Ag2Cr2RhS6 (C2/m, no. 12) was studied in r2SCAN, where its E_form equals -0.6 eV/atom.

CaRu2SiP (I4mm, no. 107) was studied in r2SCAN, where its worst-axis ρ0λ equals 15.8 ×10⁻¹⁶ Ω m².

Cs5PtBi2 (R-3m, no. 166) was studied in r2SCAN+rVV10, where its total magnetic moment per atom equals 0.0 μB per atom.

DyAuPb (F-43m) was studied in r2SCAN, where its plasma energy equals 0.31 eV and its root mean square (RMS) electron velocity on the Fermi surface equals 2.24 ×10⁵ m/s.

Within r2SCAN, Sr3Ga2Sn4 (C2/m, no. 12) is found to have a density of states at the Fermi level of 0.12 per eV per atom.

Rb2GdP2S7 (C2, no. 5) was studied in r2SCAN+rVV10, where its volume magnetization μ0M equals 0.25 T.

C7H8N2O3S (P-1, no. 2) was studied in r2SCAN+rVV10, where its cell volume per atom equals 9 Å^3/atom. Experimentally, C7H8N2O3S (P-1) has a volume of 9.81 Å³/atom (110 K, diffraction).

La2PtCu (Pmc2_1, no. 26) was studied in r2SCAN, where its Cu 3d electron count per atom (filled states) equals 9.7 and its centre of gravity of the occupied Cu 3d states with respect to the Fermi energy equals -3.15 eV.

Rb4TlI5 (Immm, no. 71) was studied in r2SCAN+rVV10 shifted to the HSE06 gap, where its photon energy hν at the 1 per micron onset of direct absorption equals 4.17 eV, its calculated offset of the absorption onset above the band gap equals 0.03 eV, its photon energy hν at the 10 per micron onset of direct absorption equals 4.17 eV, its direct absorption coefficient at 589 nm equals 0.00 per μm and its maximum theoretical PV efficiency for a 0.5-micrometer-thick absorber (direct absorption only) equals 0.0 %.

Within r2SCAN+rVV10, Sc2OCl2 (C2/m, no. 12) is found to have a C11 of 41.2 GPa, a C12 of 13.0 GPa, a C13 of 15.0 GPa, a C22 of 120 GPa, a C23 of 30.3 GPa and a C33 of 105 GPa.

Within r2SCAN+U, NiAlCrO4 (P4_1, no. 76) is found to have a shortest Al–O bond length of 1.88 Å, a shortest Ni–O bond length of 1.96 Å and a shortest Cr–O bond length of 1.97 Å.

Ho5Ge3C (P6_3/mcm, no. 193) was studied in r2SCAN, where its volume-normalised absorption cross-section of a small spherical particle in water over 400–700 nm equals 15 μm²/μm³ and its volume-normalised absorption cross-section of a small spherical particle in water over 700–1350 nm equals 6.3 μm²/μm³.

Zn2FeNpO6 (P-1) was studied in r2SCAN+U, where its total magnetic moment per atom equals 0.5 μB per atom.

Within r2SCAN, Y12Co6Cu (Im-3) is found to have a shear modulus μ of 24.7 GPa, an elastic modulus (E) of 63.7 GPa, a ν of 0.29, a mass per unit volume of 5.48 g cm⁻³, a bulk modulus B of 50.0 GPa and a universal elastic anisotropy (AU) of 0.11.

Within r2SCAN, Pd5Pt4Ag (P4/mmm, no. 123) is found to have a mean Bader effective charge QB of Pd of 0.09 e, a mean Bader effective charge QB of Pt of -0.14 e and a mean Bader effective charge QB of Ag of 0.11 e.

Zr4GeTe5 (C2/m) was studied in r2SCAN+rVV10, where its lightness (L*) equals 68, its CIELAB a* (+ red, − green) equals -1, its CIELAB b* equals 7 and its C* (CIELAB color) equals 7.